DFT results

Ag2 Au1 F6 Na3 in C2/m, -0.8% biaxial strain in the (001) plane | HSE06 hybrid DFT | calculated band gap: 3.39 eV
alpha-WSnO4, +0.5% biaxial strain in the (001) plane | DD-r2SCANH | calculated band gap: 2.77 eV [expt.: unstrained WSnO4 (α, Pnna): band gap = 1.7 eV (approximate)]
Ga3 Mg2 Ru1 in R-3m | HSE12 | calculated band gap: 0.00 eV
Hf1 N1 Ta2 in P4/nmm, at 4 GPa | HSE06 hybrid DFT | calculated band gap: 0.00 eV
Nb4InC2Se in P-6m2 | HSE06 hybrid DFT | calculated band gap: 0.00 eV
Ag2 Mo1 Ta4 W1 in Amm2 | HSE12s+SOC | calculated band gap: 0.00 eV
C5 Ti6 in C2/m | DFT (PBEsol) | calculated band gap: 0.00 eV
Ge1 Si3 in P-4m2, +1.5% shear strain between [100] and [001] | SCAN | calculated band gap: 0.52 eV
In5AlN6 in R3 | HSE06 hybrid DFT | calculated band gap: 1.30 eV
CdSe in P42/mnm | LAK | calculated band gap: 1.33 eV [expt.: CdSe (P63mc): band gap = 1.74 eV (300 K)]
Ag1 Zn1 Zr4 in P4/mmm, on the lattice of Ti4AgZn | HSE06 hybrid DFT | calculated band gap: 0.00 eV
Ga1 Ir1 Ti1 Zn1 in F-43m, on the lattice of MgTiIrGa | LC-ωPBE | calculated band gap: 4.49 eV
S3 Se3 Sn2 Ti1 in P3m1 | HSE06+D3(BJ) | calculated band gap: 0.89 eV
As1 Ga1 In1 Sb1 in Cc | r2SCAN+SOC (remark: doubtful: the gap is so narrow that the bands may be crossed or inverted) | calculated band gap: 0.08 eV
Sr3TiAl2O9 in P-3m1, +0.5% biaxial strain in the (0001) plane | DFT (PBEsol) | calculated band gap: 0.00 eV
Au1 Pd1 Sc1 Sn1 in F-43m, on the lattice of ScPdCuSn | optB86b-vdW | calculated band gap: 0.00 eV
C1 Cu1 N1 in P6mm | HSE06+D3(BJ) | calculated band gap: 2.05 eV
ZnAlBTe4 in I-4 | HSE06 hybrid DFT | calculated band gap: 2.37 eV
PtPdSe4 in P21/c | r2SCAN meta-GGA | calculated band gap: 0.44 eV
O1 Rb2 in P6_3/mmc | PBE0 | calculated band gap: 1.58 eV
Cs1 I1 O3 in R3m | DD-r2SCANH | calculated band gap: 5.69 eV [expt.: band gap = 4.2 eV (powder)]
In1 K1 O2 in P6_3/mmc, on the lattice of KRhO2 | MN15 | calculated band gap: 6.22 eV
Al4 Au4 Hf1 Zr3 in Imm2 | HSE06 hybrid DFT | calculated band gap: 0.00 eV
Br2 Fr2 K2 O1 in I4/mmm, on the lattice of Fr2K2OI2 | HSE06 hybrid DFT | calculated band gap: 2.14 eV
Cs3Ga3Sb2AsH3 in R3 | PBE0-1/3 | calculated band gap: 2.61 eV
Cs1 I3 in R-3m | vdW-DF3-opt1 | calculated band gap: 1.44 eV [expt.: Cs1 I3 (Pnma): band gap = 1.79 eV (single crystal)]
Mg3 O4 V1 in P2/c, -2.4% biaxial strain in the (100) plane | GW (G0W0 from r2SCAN) | calculated band gap: 3.50 eV
InGaB2N4 in Amm2, +3.6% uniaxial strain along [010], other dimensions held | r2SCAN meta-GGA | calculated band gap: 2.00 eV
delafossite AgAlO2 in R-3m | TASK | calculated band gap: 2.35 eV [expt.: band gap = 3.2 eV (3-layer polytype, powder, diffuse reflectance)]
As2 Bi1 La3 in P-3m1 | optB88-vdW | calculated band gap: 0.00 eV
Ir1 Nb1 Zn1 in P-62m | MS2 | calculated band gap: 0.00 eV
Ac2 Br2 S1 Se1 in P-4m2 | HLE17 | calculated band gap: 3.86 eV